DFT results

At the r2SCAN+U level, Sr₂CoRhO₆ [C2/m] shows a Bader volume averaged over Sr sites of 15.4 Å3, a Bader volume averaged over Co sites of 7.4 Å3, a Bader volume averaged over Rh sites of 9.8 Å3 and a Bader volume averaged over O sites of 11.9 Å3.
According to r2SCAN+rVV10, 6R-TaSe₂ (remark: metallic, and in good metals electrons carry most of the heat) has a B/G of 1.48, a v_l of 3.20 km/s, a v_t of 1.91 km/s, a Debye velocity of 2.11 km/s, a θ_D of 224 K and a lower limit of lattice thermal conductivity of 0.50 W m-1 K-1. In the lab, TaSe2 (1T, commensurate CDW (star-of-David), triclinic AC stacking, P-1) shows a Debye temperature of 206 K (single crystal, calorimetric, specific heat).
According to DFT (r2SCAN), MoNi2Pt9 [P4/mmm] has a computed band gap of 0.0 eV.
At the DFT (r2SCAN) level, K₂ZnSn [Cmcm] shows a conduction-band effective mass of 0.80 mₑ.
According to r2SCAN+rVV10 shifted to the HSE06 gap, LiCa₂LaTe₄ [P2/m] has a n(0) of 2.59, an ion-clamped dielectric constant of 6.70, an index of refraction n for 589 nm light of 2.89, a long-wavelength Δn of 0.069, a Δn(589 nm) of 0.082 and an energy at which direct absorption first reaches 1 per micrometre of 2.54 eV.
At the DFT (r2SCAN) level, Ca4Cu2Al3 [C2/m] shows a mean Bader effective charge Q_B of Ca of 1.22 e, a mean Bader effective charge Q_B of Cu of -1.86 e and a mean Bader effective charge Q_B of Al of -0.39 e.
At the DFT (r2SCAN) level, CaRh₃B₂ [P6/mmm] shows an ε_2 at 3 eV excluding the intraband (Drude) term of 10 and an ε_2 at 5 eV excluding the intraband (Drude) term of 7.1.
At the DFT (r2SCAN) level, AgZnInF₆ [P3̄1c] shows a computed smallest direct band-gap energy E_g,dir of 2.02 eV.
According to DFT (r2SCAN), Ru₂RhAl₃ [Cmmm] has a bare conduction-electron plasma energy E_p of 6.34 eV, a minimum unscreened plasma energy over polarizations of 5.80 eV, a lowest bulk plasmon energy of 20.96 eV, a solar absorptance at zero transmittance of 39 %, a light transmittance τ_v of a 10 nm layer of 46 % and a hyperbolic spectral bandwidth Δ(ħω) of 0.00 eV.
According to DFT (r2SCAN), Y3ScCu4 [P4/mmm] has an ε_2 at 0.5 eV excluding the intraband (Drude) term of 63, an ε_2 at 0.75 eV excluding the intraband (Drude) term of 52, an ε_2 at 1 eV excluding the intraband (Drude) term of 31, an ε_2 at 1.25 eV excluding the intraband (Drude) term of 12, an ε_2 at 1.5 eV excluding the intraband (Drude) term of 6.9 and an ε_2 at 2 eV excluding the intraband (Drude) term of 6.1.
According to DFT (r2SCAN), Ca₃Au₄Zn₇ [C2/m] has an elastic modulus c11 of 121 GPa, an elastic modulus c12 of 54.0 GPa, an elastic modulus c13 of 54.2 GPa, an elastic modulus c22 of 130 GPa, an elastic modulus c23 of 64.7 GPa and an elastic modulus c33 of 102 GPa.
According to DFT (r2SCAN), BaAuSi [P6̄m2] has a bare conduction-electron plasma energy E_p of 4.45 eV, a minimum unscreened plasma energy over polarizations of 1.35 eV, a lowest bulk plasmon energy of 3.00 eV, an interband absorption onset energy of 0.35 eV, a transparency bandwidth above the plasmon resonance of 0.00 eV and a plasmonic figure of merit −ε′/ε″ at 633 nm of 0.46.
At the r2SCAN+rVV10 level, CsNpSn₂Br₈ [P1̄] shows an energy above hull (E_hull) of 91 meV atom⁻¹, an atomisation energy per atom of 3.39 eV atom⁻¹, a crystal density of 4.66 g/cm³ and a ΔE_f with SOC of -1.320 eV atom⁻¹.
According to DFT (r2SCAN), La₂IrCu [P4/mmm] has a spectral position of the reflectivity minimum of 700 nm and a reflectivity at the dip of 45 %.
According to DFT (r2SCAN), BaCu₄F₁₂ [Im3̄m] has an ε_2 at 3 eV excluding the intraband (Drude) term of 2.8 and an ε_2 at 5 eV excluding the intraband (Drude) term of 0.14.
At the DFT (r2SCAN) level, Sc₂Pd₆Al [R3̄m] shows a DOS at E_F of 0.33 per eV per atom.
At the r2SCAN+U level, Na3CeI6 [C2] shows a shortest Ce–I bond length of 3.16 Å and a shortest Na–I bond length of 3.20 Å.
At the DFT (r2SCAN) level, CeCuAsH [P3̄m1] shows an ε_2 at 3 eV excluding the intraband (Drude) term of 12 and an ε_2 at 5 eV excluding the intraband (Drude) term of 7.5.
According to r2SCAN+rVV10, Cs₂NaInBr₄ [P2/m] has a hole band mass in a direction inclined at 3° to [100] of 1.1 mₑ, a b-axis hole effective mass of 1.9 mₑ and a m* of holes at 3° from the normal to (001) of 2.6 mₑ.
According to DFT (r2SCAN), MgRh₂Ga₅ [Immm] has a Bader volume averaged over Mg sites of 6.6 Å3, a Bader volume averaged over Rh sites of 21.5 Å3 and a Bader volume averaged over Ga sites of 15.5 Å3.
At the DFT (r2SCAN) level, Ca2LaRuC4 [C2/m] shows an intraband plasma frequency of 2.48 eV, an rms Fermi velocity ⟨v_F²⟩^(1/2) of 3.39 ×10⁵ m/s, a resistivity–mean free path product (ρλ) of 28.3 ×10⁻¹⁶ Ω m², a min. plasma freq. of 1.89 eV, a largest intraband plasma frequency of 2.77 eV and a figure of merit ρλ along the optimal transport axis of 21.5 ×10⁻¹⁶ Ω m².
According to r2SCAN+U, UNbO₅ [P222₁] has a conduction-band effective mass of 2.10 mₑ.
At the DFT (r2SCAN) level, Sc₂GaAlC [P4/mmm] shows an elastic modulus c11 of 251 GPa, an elastic modulus c12 of 18.9 GPa, an elastic modulus c13 of 67.5 GPa, an elastic modulus c33 of 238 GPa, an elastic modulus c44 of 105 GPa and an elastic modulus c66 of 75.2 GPa.
According to r2SCAN+rVV10, Ba₄P₂O [Cmce] has a mean Bader effective charge Q_B of Ba of 1.33 e, a mean Bader effective charge Q_B of P of -1.93 e and a mean Bader effective charge Q_B of O of -1.47 e.